Benchmark for C16H8F4I2N2O2 (P-1)

Volume
- calculated, rVV10: 12.48 Å³/atom
- calculated, r²SCAN+D4: 12.67 Å³/atom
- calculated, r²SCAN+D3(BJ): 12.6 Å³/atom
- calculated, HSE06+D3: 12.94 Å³/atom
- calculated, r²SCAN+rVV10: 12.35 Å³/atom
- measured: 12.67 Å³/atom (90 K, diffraction)